[GGA-PBEsol] cubic KCdF3 (remark: doubtful): hole effective mass (harmonic mean over directions) = 0.923 m₀
[DFT-LDA] 2H-WSe2 (P63/mmc), biaxially strained by +1% in the (0001) plane: hole effective mass (harmonic mean over directions) = 0.792 m₀, E_strained − E_unstrained = 2.935 meV atom⁻¹, direction-averaged in-plane stress σip (positive for tension) = 2.366 GPa [measured: WSe2 (monolayer, P63/mmc): hole mass = 0.45 m_e (monolayer, temperature dependence of Shubnikov-de Haas oscillation amplitude)]
[GGA-PBEsol] WMoO6 (P21) (remark: doubtful): hole effective mass (harmonic mean over directions) = 1.693 m₀
[PBE+D3] Mg2PI (R3m) (remark: doubtful): hole effective mass (harmonic mean over directions) = 0.438 m₀
[LAK] LaScAl2O6 (R32): hole effective mass (harmonic mean over directions) = 1.058 m₀
[GGA-PBEsol] MgCd2ZnSe4 (Amm2): hole effective mass (harmonic mean over directions) = 0.233 m₀, Hill-averaged shear modulus GH = 17.48 GPa, Young's modulus (Voigt–Reuss–Hill average) = 47.30 GPa, polycrystalline Poisson's ratio ν (Hill average) = 0.353, polycrystalline longitudinal elastic wave velocity vl = 3.922 km s⁻¹
[PBEsol+D3(BJ)] GeSi2N4 (Cc) (remark: doubtful): hole effective mass (harmonic mean over directions) = 1.341 m₀
[GFN1-xTB (tight binding)] HfTi3O8 (C2/m), +1.5% axial strain in the [010] direction: hole effective mass (harmonic mean over directions) = 0.811 m₀, E_strained − E_unstrained = 1.714 meV atom⁻¹, tension-positive uniaxial stress = 3.684 GPa
[r²SCAN] Pb2SbTaO6 (Amm2): hole effective mass (harmonic mean over directions) = 0.502 m₀
[revPBE] WSSe, 2D sheet: hole effective mass (harmonic mean over directions) = 0.428 m₀
[r²SCAN] B3AlN2P2 (P3m1): hole effective mass (harmonic mean over directions) = 0.369 m₀
[r²SCAN] Ca3PF3 (Pm-3m): hole effective mass (harmonic mean over directions) = 0.513 m₀